hybrid DFT (HSE06) run on Mg2Zn3O5 (Imm2) finished: calculated VBM–CBM gap = 3.1 eV [experiment: Zn0.6Mg0.4O (alloy, wurtzite, P63mc): optical gap = 4.35 eV (film, 298 K, approximate, excitonic absorption edge, barrier layers, optical transmittance)]
DFT (PBEsol) run on Hf2Zr2SnS10 (P-3m1), +1.5% biaxial strain in the (0001) plane finished: electron effective mass = 0.55 m_e
DFT (PBE) run on IrNiGe2 (Pmn21), -0.5% biaxial strain in the (001) plane finished: volume = 15 Å3/atom
LAK run on SrHfSb6 (Cm), at 3 GPa finished: near-Fermi-level density of states (DOS, window half-width ≈ 0.2 eV) = 0.413 states/eV per atom
DFT (PBE) run on GaAl5N6 (P31m), -1% biaxial strain in the (11-20) plane finished: volume = 11 Å3/atom
DFT (PBEsol) run on RuCo4Cu (C2/m) (remark: doubtful: it includes the strain energy of another functional's geometry) finished: formation energy per atom = 0.2 eV atom⁻¹
AM05 run on In3AsSb2 (I-4m2) finished: volume = 33 Å3/atom
DFT (PBE) run on YCoAs (P63/mmc) finished: formation energy per atom = -0.9 eV atom⁻¹
GFN1-xTB (tight binding) run on willemite-II Si3N4 (I-43d), +1.5% biaxial strain in the (111) plane finished: calculated lowest direct bandgap = 4.716 eV [experiment: unstrained Si3N4 (cubic spinel, Fd-3m): band gap = 4.8 eV (powder, soft X-ray absorption and emission spectroscopy)]
GFN1-xTB (tight binding) run on Mo2SSe3, 2D sheet, +1.5% uniaxial strain along a shortest lattice vector finished: total energy per atom referenced to zero strain = 1.635 meV/atom, uniaxial stress as force per unit width (positive for tension) = 1.062 N/m
LDA (VWN) run on Fe2Pt3Ni3 (P-4m2) finished: calculated VBM–CBM gap = 0.0 eV
Stillinger-Weber (force field) run on Cd2Zn3S5 (R3m), +1.2% biaxial strain in the (0001) plane finished: volume = 22 Å3/atom
SevenNet-l3i5 (machine-learned potential) run on LuTaO4 (Pnc2) finished: frequency of the lowest Γ-point optical mode (negative values denote imaginary frequencies) = 94.44 1/cm
r²SCAN+rVV10 run on MgRuO3 (Pnma) finished: calculated VBM–CBM gap = 0.0 eV
PET-OMAD-S (machine-learned potential) run on SnC (Fm-3m) finished: polycrystalline P-wave velocity = 6.060 km s⁻¹, transverse sound velocity vt of the polycrystalline aggregate = 3.674 km s⁻¹, θD^el = 509.8 K
DFT (PBEsol) run on CoTe (P63/mmc) finished: near-Fermi-level density of states (DOS, window half-width ≈ 0.2 eV) = 0.809 states/eV per atom, average electron speed at the Fermi level = 3.893 10⁵ m/s
MACE-MPA-0 (machine-learned potential) run on Li2MnSiO4 (Fmm2), -0.5% biaxial strain in the (100) plane finished: volume = 11 Å3/atom [experiment: unstrained Li2MnSiO4 (Pmn21): volume = 10.52 Å³/atom (295 K, diffraction)]
GW (G0W0@PBEsol) run on half-Heusler ScPdSb finished: calculated VBM–CBM gap = 0.4 eV [experiment: band gap = 0.23 eV]
HSE06@PBE run on KSbF6 (P42/mcm), at 2.5 GPa finished: calculated VBM–CBM gap = 7.6 eV
SevenNet-l3i5 (machine-learned potential) run on GeBi2Te4 (I-4m2) finished: frequency of the lowest Γ-point optical mode (negative values denote imaginary frequencies) = -80.67 1/cm
DFT (r2SCAN) run on NbTi4N5 (R-3m) finished: formation energy per atom = -1.8 eV atom⁻¹
DFT (PBEsol) run on Mg3HgSTe3 (Pmm2), -1% uniaxial strain along [100] finished: a-axis lattice constant = 4.408 angstrom, lattice parameter b = 8.955 angstrom, c-axis length = 6.229 angstrom, crystal density = 4.650 g cm⁻³, average nearest-neighbor distance = 2.626 angstrom, shortest S–X distance (X in the first shell) = 2.446 angstrom
EAM (force field) run on Fe13Co3 (P4/mmm), +3% biaxial strain in the (001) plane finished: total energy per atom referenced to zero strain = 11.80 meV/atom, half-trace of the in-plane stress tensor (compression negative) = 5.486 GPa
DFT (PBE) run on HfNiGe (F-43m), on the lattice of HfNiSn finished: magnetic moment per atom = 0.0 μ_B/atom
DFT (PBE) run on Er3NiGe2 (Pnma) finished: formation energy per atom = -0.8 eV atom⁻¹
DFT (PBEsol) run on NaYBi6 (P4/mmm), +0.75% uniaxial strain along [001] finished: mean transverse normal strain = -0.335 %
PET-MAD-S 1.6 (machine-learned potential) run on Zr4W3N7 (C2/m) finished: VRH shear modulus G = 55.11 GPa, VRH-averaged elastic modulus E = 151.7 GPa, Poisson's ratio (Voigt–Reuss–Hill average) = 0.377, polycrystalline P-wave velocity = 5.157 km s⁻¹, transverse sound velocity vt of the polycrystalline aggregate = 2.294 km s⁻¹, θD^el = 341.5 K
HSE06+D3(BJ) run on ScInSe2Te, 2D sheet (remark: doubtful) finished: ionization energy = 5.3 eV
HSE06@PBE run on Sr2ZrSnO6 (C2/m), +1.5% biaxial strain in the (001) plane, other dimensions held finished: calculated lowest direct bandgap = 5.286 eV
PET-OMat-S (machine-learned potential) run on magnesite (MgCO3) (R-3c), +3.6% uniaxial strain along [11-20] finished: total energy per atom referenced to zero strain = 7.526 meV/atom, applied uniaxial stress (σ > 0 for tension) = 6.614 GPa
MACE-MPA-0 (machine-learned potential) run on LaGdCuO4 (I4mm) finished: frequency of the lowest Γ-point optical mode (negative values denote imaginary frequencies) = 105.7 1/cm
DFT (PBEsol) run on WMo2N3 (P-6m2), -1% uniaxial strain along [0001] finished: a-axis lattice constant = 2.834 angstrom, c-axis length = 16.87 angstrom, crystal density = 11.82 g cm⁻³, average nearest-neighbor distance = 2.151 angstrom, shortest Mo–X distance (X in the first shell) = 2.145 angstrom, longest center-to-vertex distance in the Mo coordination polyhedron = 2.171 angstrom